DFT results

Compound  Space group  Case  Theory  Remark  Result  experimental value
BiTeI  P3m1  2D sheet, 2 layers  LDA  doubtful  ionization energy 5.22 eV  -
ferroelectric NaNO<sub>2</sub>  -  (100) slab, 7.1 Å film  r²SCAN  -  electron affinity χ 3.06 eV  -
InSn<sub>3</sub>  I4/mmm  -  r²SCAN  doubtful: it includes the strain energy of another functional's geometry  mixing energy relative to In and Sn in the I4/mmm structure 1.507 meV per atom  -
beta-MoGe<sub>2</sub>  I4/mmm  substitutional lead impurity at the molybdenum site, under +1% of biaxial strain in the (001) plane, 1 in 9  optB88-vdW  doubtful: it includes the strain energy of another functional's geometry  substitutional energy 4.58 eV  -
hexagonal Na<sub>3</sub>Bi  P6<sub>3</sub>/mmc  (0001) slab, 4.8 Å film  WC  -  electron affinity χ 2.50 eV  -
zinc-blende BP  -  neutral phosphorus-site vacancy, 32-atom cell, B-rich  MACE-MPA-0 (machine-learned potential)  -  E<sub>form</sub> 2.81 eV  -
Te<sub>11</sub>Se  C2  (001) slab, 5.9 Å film  LDA  doubtful: it includes the strain energy of another functional's geometry  surface energy γ 0.36 J/m^2  -
GaAl2N3  Cm  neutral Ga vacancy (site 2 of 2), 36-atom cell, from the pure elements  GGA-PBEsol  doubtful: it includes the strain energy of another functional's geometry  E<sub>form</sub> 7.68 eV  -
GeS  R3m  (11-20) surface, 7.5 Å film  GGA-PBE  -  ionization energy 4.97 eV  GeS (orthorhombic layered, Pnma): ionisation energy = 5.74 eV (XPS)
Hf<sub>3</sub>S<sub>5</sub>Te  R3  2D sheet, 2 layers  PBE+D3(BJ)  -  calculated E<sub>gap</sub> 0.68 eV  -
ordered AlAs<sub>0.5</sub>Sb<sub>0.5</sub>  P3m1  neutral antimony-site vacancy, 36-atom cell  GGA-PBE  -  mean outward displacement of first-shell atoms from the defect site -0.173 Å; largest atomic shift in the host crystal 0.891 Å  -
ordered Ge<sub>1.5</sub>Si<sub>1.5</sub>N<sub>4</sub>  Pm  neutral silicon-site vacancy (site 2 of 3), 42-atom cell  WC  -  net spin magnetisation per cell 4 μB; maximum spin magnetic moment on a single atom 0.885 μB  -
SnSi<sub>4</sub>C<sub>3</sub>Ge<sub>2</sub>  I-4m2  -  PET-OMat-S (machine-learned potential)  -  formation energy 0.38 eV atom⁻¹  -
CSi<sub>7</sub>  P3m1  (11-20) slab, 5.4 Å film  GGA-PBEsol  -  near-Fermi-level density of states (DOS, window half-width ≈ 0.2 eV) 0.206 states/eV per atom  -
ordered Zr<sub>0.5</sub>Ti<sub>0.5</sub>O<sub>2</sub>  P2/c  (001) slab, 10.2 Å film  GGA-PBEsol  -  ⟨d<sub>NN</sub>⟩ 1.927 Å; slab thickness between the outermost nuclei 8.615 Å; closest atom–atom distance 1.793 Å  -
M'-YTaO<sub>4</sub>  -  substitutional nitrogen impurity at the oxygen site (3-fold site), 12.5% N  PBE0  doubtful  calculated largest eigenvalue gap in the neighborhood of the Fermi level 3.030 eV  YTaO4 (P2/c): optical gap = 5.1 eV (at an unstated temperature, from absorption and luminescence, on a powder)
In<sub>2</sub>GaAs<sub>3</sub>  P3m1  substitutional tin impurity at the indium site (site 1 of 2), 1 in 8  GGA-PBE  -  a-axis length 4.293 Å; lattice constant c 10.50 Å; mean distance between the dopant and its 4 nearest neighbours 2.679 Å; relative change in volume per atom 1.129 %  -
chalcopyrite AgGaS2  I-42d  (110) surface, 6.0 Å film  r²SCAN  -  ⟨d<sub>NN</sub>⟩ 2.283 Å; slab thickness between the outermost nuclei 4.867 Å; closest atom–atom distance 2.160 Å  -
MoReS4  Pmma  -  PBE+D3(BJ)  -  a-axis length 12.06 Å; b-axis length 3.110 Å; lattice constant c 5.444 Å; mass density 6.673 g/cc; ⟨d<sub>NN</sub>⟩ 2.388 Å; average interlayer spacing 6.031 Å  -
Ti2AuCuSi4  P-4m2  Hf substituting for Ti, 1 in 8  MACE-MPA-0 (machine-learned potential)  -  substitutional energy -0.10 eV  -
Pt<sub>4</sub>Pd  C2/m  substitutional nickel impurity at the platinum site (next to 2 Pd and 10 Pt), under +0.5% of biaxial strain in the (001) plane ({311} on the underlying cubic axes), 3.57% Ni  GGA-PBEsol  doubtful  near-Fermi-level density of states (DOS, window half-width ≈ 0.4 eV) 1.500 states/eV per atom; degree of spin polarisation around E<sub>F</sub> -4.68 %  -
WSeTe  P6<sub>3</sub>mc  2D sheet, 1 layer  PBE+D3(BJ)  doubtful  electron affinity χ 3.81 eV  -
InI  -  thin (010)-oriented layer, about 12 Å thick, with Na for the outermost In  GGA-PBEsol  -  ionization energy 4.11 eV  -
Sn<sub>2</sub>PbGe<sub>8</sub>Si<sub>3</sub>  Cm  -  r²SCAN  doubtful  near-Fermi-level density of states (DOS, window half-width ≈ 0.4 eV) 0.092 states/eV per atom  -